{"formula": "Ba3ZnP2O", "sg": "P4/mmm", "xc": "r2SCAN", "CBM effective mass [m0]": 0.49}
{"formula": "C3H3BrO2", "sg": "Cmc2_1", "case": "at 1 GPa", "xc": "OFR2", "remark": "doubtful", "CBM effective mass [m0]": 3.97}
{"formula": "Al2SnSi3O11", "sg": "P1", "xc": "r²SCAN+D3(BJ)", "CBM effective mass [m0]": 0.71}
{"formula": "C22H32S4", "sg": "P-1", "xc": "SCAN+rVV10", "CBM effective mass [m0]": 2.35}
{"formula": "C8H14O4", "sg": "P1", "case": "-0.5% biaxial strain in the (010) plane", "xc": "HSE06+D3(BJ)", "remark": "doubtful: the cell may not be fully relaxed", "CBM effective mass [m0]": 5.97}
{"formula": "CS14", "sg": "R-3m", "xc": "HSE06+D3", "CBM effective mass [m0]": 0.67}
{"formula": "NaO", "sg": "Cmce", "xc": "TASK", "CBM effective mass [m0]": 1.73}
{"formula": "K5AgO2Te", "sg": "P4/mmm", "xc": "PBEsol", "remark": "doubtful", "CBM effective mass [m0]": 0.55}
{"formula": "Al3NO7", "sg": "R3m", "xc": "r2SCAN", "remark": "doubtful", "CBM effective mass [m0]": 7.30}
{"formula": "LiAlSe2", "sg": "I-42d", "xc": "SCAN", "CBM effective mass [m0]": 0.40}
{"formula": "Cs2K3AuO2Te", "sg": "P-4m2", "xc": "HISS", "CBM effective mass [m0]": 1.02}
{"formula": "In2Sc3BN6", "sg": "Pm", "xc": "HSE06", "remark": "doubtful", "CBM effective mass [m0]": 0.48}
{"formula": "Zr3Pt4P4", "sg": "I-42m", "xc": "r²SCAN+D3(BJ)", "CBM effective mass [m0]": 0.28}
{"formula": "ordered WSe0.25Te1.75", "sg": "Pm", "xc": "vdW-DF-cx", "CBM effective mass [m0]": 0.61}
{"formula": "HfSnS4", "sg": "P-3m1", "xc": "r²SCAN+D3(BJ)", "CBM effective mass [m0]": 0.55}
{"formula": "ZnTe", "sg": "P6_422", "xc": "HLE17", "CBM effective mass [m0]": 0.09, "expt.": "ZnTe (F-43m): electron mass 0.13 m_e"}